We ran HSE12s+SOC on LaCo2SiGe in I4mm and found that its computed band gap is 0.0 eV.

When wurtzite MgTe in P63mc (under uniaxial strain of -3% in the [11-20] direction) is calculated with BLYP, the computed band gap is 2.2 eV. When unstrained MgTe (β, wurtzite, P63mc) is measured, the band gap is 3.49 eV (direct).

When Be2Cd2SeTe3 in Fmm2 is calculated with TASK, the computed band gap is 2.5 eV.

We ran PBE0 on PbGeO4 in I41md and found that its computed band gap is 2.1 eV.

When Hf3SnO8 in I-42m is calculated with HSE06 hybrid DFT, the computed band gap is 5.6 eV.

When Na2TlAsSe4 in I-42m is calculated with DD-RSH-CAM, the computed band gap is 2.7 eV.

When Sc2SbSe in P-6m2 is calculated with rSCAN, the computed band gap is 0.0 eV.

When LaLuCu2O2Se2 in P4mm (under uniaxial strain of -2.4% in the [100] direction) is calculated with PBEsol+D3(BJ), the computed band gap is 0.9 eV.

We ran HSE06 hybrid DFT on CdHfO3 in R-3 and found that its computed band gap is 4.6 eV.

When ordered ZnS0.4Se0.6 in Imm2 (under uniaxial strain of +2.4% in the [010] direction) is calculated with r2SCAN50, the computed band gap is 5.2 eV. In the lab, ZnS0.4Se0.6 (alloy, F-43m) shows a band gap of 2.83 eV (film, optical transmittance).

We ran DFT (PBEsol) on AgV4GaC2 in P-6m2 and found that its computed band gap is 0.0 eV.

When LaCuAl2Ga in I4mm (+1.5% isotropic strain within the (001) plane) is calculated with HSE06 hybrid DFT, the computed band gap is 0.0 eV.

When MgTiGa2 in P4/mmm (under uniaxial strain of +0.8% in the [001] direction) is calculated with mTASK, the computed band gap is 0.0 eV.

When YGaO3 in R3c is calculated with EV93, the computed band gap is 4.2 eV.

When LiCuF2 in R-3m is calculated with DD-r2SCANH, the computed band gap is 4.6 eV.

We ran DFT-LDA on Mg2PN3 in Cmc21 and found that its computed band gap is 3.8 eV. Experiment gives it a band gap of 5.0 eV (powder, diffuse reflectance).

When BaBiO2I in Cmcm is calculated with HSE06 hybrid DFT, the computed band gap is 4.1 eV.

We ran r2SCAN meta-GGA on Hf2PbSiO8 in Cmm2 (at the lattice parameters of Hf2SnSiO8) and found that its computed band gap is 2.2 eV.

When MoAlN2 in I41/amd is calculated with HSE06 hybrid DFT, the computed band gap is 0.0 eV.

We ran r2SCAN meta-GGA on LiH2N in P-421m and found that its computed band gap is 4.3 eV.

We ran optB88-vdW on WAlS4 in Cmmm (under +5.4% shear between [100] and [001]) and found that its computed band gap is 0.0 eV.

When La6Cu2SiGeSe14 in P3 is calculated with r2SCAN0, the computed band gap is 3.4 eV.

When Ba4As2BrI in R-3m is calculated with HSE06 hybrid DFT, the computed band gap is 1.9 eV.

We ran DFT (PBEsol) on Ba3Sc2ZrSO8 in C2/m and found that its computed band gap is 0.0 eV.